Simulation summary

hybrid DFT (HSE06) predicts that KLaCrO₃ (potassium lanthanum chromium oxide) (space group C2) (under biaxial strain of +1.6% in the (001) plane) has a largest spin moment on one atom of 2.765 μB.

GFN1-xTB (tight binding) predicts that Si₃C₅ (space group P4̄3m) (remark: without LO-TO splitting) has a highest zone-center phonon frequency of 827 cm-1.

DFT (LDA) gives As₂IrCoO₆ (space group P4mm) a density of states within about 0.2 eV of the Fermi level of 0.578 states/eV per atom, a spin polarisation near the Fermi level of -14.54 % and a largest spin moment on one atom of 1.127 μB.

DFT (PBEsol) predicts that AlBN₂ (space group R3m) (at a pressure of 5 GPa) has a volume of 8.0 Å³/atom.

PET-OMAD-S (machine-learned potential) predicts that PbZnSSe (space group Pmm2) has a formation energy of -0.42 eV/atom.

Experiment gives unstrained AlSb (F-43m) a smallest direct gap of 2.3 eV (300 K). PBEsol+D3(BJ)-ATM gives cubic aluminium antimonide (under biaxial strain of +1.6% in the (001) plane, other dimensions fixed) a computed smallest direct gap of 1.389 eV.

SevenNet-l3i5 (machine-learned potential) gives CoPt2Ni3Si6 (space group P4mm) a volume of 12.5 Å³/atom.

hybrid DFT (HSE06) predicts that ordered InP₀.₅Sb₀.₅ (space group P4̄m2) (at a pressure of 3 GPa) has a computed band gap of 0.38 eV.

Measurements on InAs (F-43m) find a highest zone-centre phonon of 217 cm⁻¹ (at room temperature, by Raman scattering). DFT (PBEsol) predicts that rock-salt indium(III) arsenide (space group Fm3̄m) (remark: without LO-TO splitting) has a highest zone-center phonon frequency of 122 cm-1.

DFT (PBE) predicts that rock-salt HfN (space group Fm-3m) (-1% uniaxial strain along [001]) has a density of states within about 0.2 eV of the Fermi level of 0.306 states/eV per atom, a mean Fermi velocity of 10.76 10⁵ m/s, an energy relative to the unstrained cell of 2.213 meV/atom and a uniaxial stress, positive in tension of -5.870 GPa.

DFT (LDA) gives GeSi₂N₄ (space group P2₁/m) (under biaxial strain of +2% in the (001) plane) a volume of 11.1 Å³/atom.

PET-OMAD-S (machine-learned potential) gives Zr3TiSi4 (space group Pm) a formation energy of -0.97 eV/atom.

DFT (r2SCAN) predicts that HfNb₅C₃N₃ (space group Cm) has a mean distance from the Nb site to its 6 nearest neighbours of 2.239 Å.

DFT (r2SCAN) gives a sheet of Ti2S3Se a formation energy of -1.45 eV/atom.

As measured, Fe3Se4 (C2/m) has b = 3.532 Å (powder, diffraction, on the paper's own axes) and a density of 6.52 g/cm³ (monoclinic, pseudo NiAs type, powder, 293 K, X-ray density from cell, neutron diffraction). DFT (PBEsol) predicts that triiron tetraselenide (space group C2/m) has a lattice constant a of 11.88 Å, a lattice constant b of 3.423 Å, a lattice constant c of 5.943 Å, a density of 7.440 g/cm³, a mean distance to the nearest neighbour of 2.356 Å and a β of the conventional cell of 116.8 °.

PW91 gives TaCoNiAl (space group P4mm) a density of states within about 0.2 eV of the Fermi level of 0.712 states/eV per atom and a mean Fermi velocity of 3.325 10⁵ m/s.

DFT (PBEsol) gives Cu4Mn4PAs3 (space group Amm2) (+2% biaxial strain in the (001) plane, other dimensions held) (remark: not the ground state; doubtful) a shortest distance from As to its first shell of neighbours of 2.390 Å and a longest distance from As to its first shell of neighbours of 2.744 Å.

DFT (PBE) predicts that PdCrO₂ (palladium chromium oxide) (space group C2/m) (under biaxial strain of -1.5% in the (010) plane) has a lattice constant a of 4.928 Å, a lattice constant b of 3.015 Å, a lattice constant c of 6.225 Å, a density of 7.070 g/cm³, a mean distance to the nearest neighbour of 1.972 Å and a shortest distance from Pd to its first shell of neighbours of 2.000 Å.

mBJ gives Hf2ZrO6 (space group Immm) a computed band gap of 4.83 eV.

DFT (r2SCAN) predicts that Pb₂SnSe₃ (lead tin selenide) (space group P3̄m1) has an elastic constant C33 of 77.01 GPa, an elastic constant C44 of 45.33 GPa, a Poisson's ratio (Hill average) of 0.254, a longitudinal speed of sound in a polycrystal of 3.523 km/s, a transverse speed of sound in a polycrystal of 2.023 km/s and an elastic Debye temperature of 218.3 K.

MACE-MPA-0 (machine-learned potential) gives ZnCdRh4O8 (space group F-43m) (remark: without LO-TO splitting) a highest zone-center phonon frequency of 584 cm-1.

DFT (r2SCAN) predicts that ordered In₀.₇₅Al₀.₂₅N (space group R3̄m) has a density of 7.700 g/cm³, a mean distance to the nearest neighbour of 2.235 Å, a lattice constant a of 3.185 Å, a lattice constant c of 31.49 Å and a mean distance from the In site to its 6 nearest neighbours of 2.301 Å.

vdW-DF-cx gives a nanosheet of Ge₄SSeTe₂ (+0.8% in-plane biaxial strain) an ionization energy of 4.54 eV.

In experiments on unstrained Li6CoCl8 (Fm-3m), a = 10.258 Å (diffraction). DFT (PBEsol) predicts that Li6CoCl8 (space group Fm-3m) (-0.8% biaxial strain in the (111) plane) has a lattice constant a of 10.10 Å, a density of 2.477 g/cm³, a mean distance to the nearest neighbour of 2.469 Å, a shortest distance from Li to its first shell of neighbours of 2.521 Å, a longest distance from Li to its first shell of neighbours of 2.533 Å and a strain normal to the (111) plane of 0.453 %.